Calculated properties

As measured, V2O5 (Pmmn) has a volume of 12.65 Å³/atom (diffraction). With CHGNet 0.3.0 (machine-learned potential), we obtain for alpha-V₂O₅ (space group Pmmn, No. 59) a mean atomic volume of 13.1 Å³/atom.

With r2SCAN+rVV10, we obtain for Ge₄S₂SeTe (space group Pm, No. 6) a mean atomic volume of 23.7 Å³/atom.

As measured, GaTe (C2/m) has a volume of 29.94 Å³/atom (diffraction). With PBE+D3(BJ), we obtain for hexagonal GaTe (space group P6₃/mmc, No. 194) a mean atomic volume of 30.0 Å³/atom.

With PET-OMat-S (machine-learned potential), we obtain for SrCa2AsBr3 (space group P4/mmm) a mean atomic volume of 32.2 Å³/atom.